Calculated properties

| Compound | Symmetry | Case | Theory | Remark | Result | measured |
|---|---|---|---|---|---|---|
| Rb$_{2}$TeSe$_{3}$ | P2$_{1}$/c | - | r2SCAN+rVV10 | - | net spin moment 0.0 μB/atom | - |
| SrMg23O24 | Cmmm | - | HSE06 | - | net spin moment 0.0 μB/atom | - |
| Mg$_{2}$ReB$_{4}$F | R$\bar{3}$m | - | r2SCAN | - | mean atomic volume 10 Å³ per atom | - |
| NbNi$_{4}$Cu$_{4}$InGa$_{6}$ | P$\bar{4}$3m | (110) facet | r2SCAN | on the NbNi2Cu2InGa2 side of (110), C next to Nb, H to Cu, Nb and Ni | r²SCAN co-adsorption energy of adjacent CH$_{4}$ fragments -0.32 eV | - |
| Rb$_{3}$La$_{3}$Ta$_{5}$ReO$_{21}$ | P1 | - | r2SCANh | - | formation energy per atom -3.1 eV atom⁻¹ | - |
| RhZn | Pm$\bar{3}$m | - | r2SCAN | - | G 84 GPa; E 220 GPa | - |
| Ba$_{4}$PbMo$_{5}$O$_{10}$F$_{20}$ | P1 | - | r2SCAN | - | self-trapping energy for holes 1.26 eV; energy of the self-trapped hole level above the valence band maximum 3.14 eV | - |
| CdBeSe2 | Pna21 | - | r2SCAN | - | clamped-ion permittivity ε$_{∞}$ computed with the r2SCAN functional 6.08 | - |
| KBiO$_{2}$ | C2/c | - | r2SCAN, with faces that a learned potential relaxed and DFT didn't | - | 5 nm particle formation energy from slabs optimized with a machine learning potential rather than DFT -1.432 eV atom⁻¹ | - |
| CsB$_{4}$O$_{6}$ | R$\bar{3}$ | - | r2SCAN, at 300 K with vibrations | - | r2SCAN volume at 300 K including vibrational effects 13.30 Å³ per atom | - |
| Li$_{2}$CdGeSe$_{4}$ | I$\bar{4}$2m | V$_{Se}$ center | the study of a defect in HSE06 (with r2SCAN+rVV10's lattice and size correction) | - | donor ionisation energy E$_{C}$ − E$_{D}$ calculated with HSE06 1.44 eV; HSE06-calculated depth of the deepest anion vacancy defect level, measured from the nearer of the VBM and CBM 1.03 eV | - |
| BaNd$_{4}$Os$_{5}$Si$_{15}$ | I4 | (001) facet | r2SCAN | - | surface energy 1.4 J/m2 | - |
| alpha-LiGaO2 | R-3m | - | HSE06 | - | computed E$_{gap}$ 5.9 eV | LiGaO2 (Pna21): optical gap 5.6 eV (at an unstated temperature, on a sample made by ion exchange) |
| Y$_{4}$Ge$_{3}$ | I$\bar{4}$3d | (211) facet | r2SCAN | - | surface energy 1.3 J/m2 | - |
| ZnGa$_{3}$TiN$_{5}$ | P1 | - | r2SCANh | - | mean atomic volume 12 Å³ per atom | - |
| Sm$_{2}$Pt$_{3}$Ge$_{5}$ | Ibam | - | r2SCAN | - | mean atomic volume 19 Å³ per atom | - |